Computed values

r2SCAN+rVV10 run on In2Al4As6H (P1) finished: formation energy = -0.34 eV per atom
r2SCAN+rVV10 run on lanthana (La₂O₃) (R-3c, #167) finished: formation energy = -3.69 eV per atom; vs measured: La2O3 (P-3m1): formation enthalpy = -447.3 kcal/mol
HSE06 run on KN₂Ta (R3, #146) finished: calculated E_gap = 2.84 eV; vs measured: KN2Ta (Pbca): band gap = 2.5 eV (powder, diffuse reflectance)
RPBE run on AgMn₂Ru(001) surface (P4/nmm, #129) finished: hydrogen adsorption energy calculated with the RPBE functional = 0.41 eV, nitrogen adsorption energy calculated with the RPBE functional = 2.85 eV, difference in energy of adsorption (H minus N) at the GGA-RPBE level = -2.44 eV
r2SCAN run on K8Bi3Pa5O24 (P4/m) finished: density = 6.57 g cm⁻³, energy relative to the most stable decomposition products = 19 meV per atom, cohesive energy (E_coh) = 5.41 eV per atom
r2SCAN run on V2Tc (Cmmm) finished: formation energy = -0.32 eV per atom
r2SCAN run on technetium mononitride (TcN) (Pm-3m, #221) finished: mean atomic volume = 10.8 Å3/atom
the study of adsorption in BEEF-vdW (on RPBE's structures) run on ordered Hf₂.₅Zr₀.₅S₄(11-1) surface (Cm, #8), slab: large finished: BEEF-vdW ensemble spread of the H* binding energy = 0.13 eV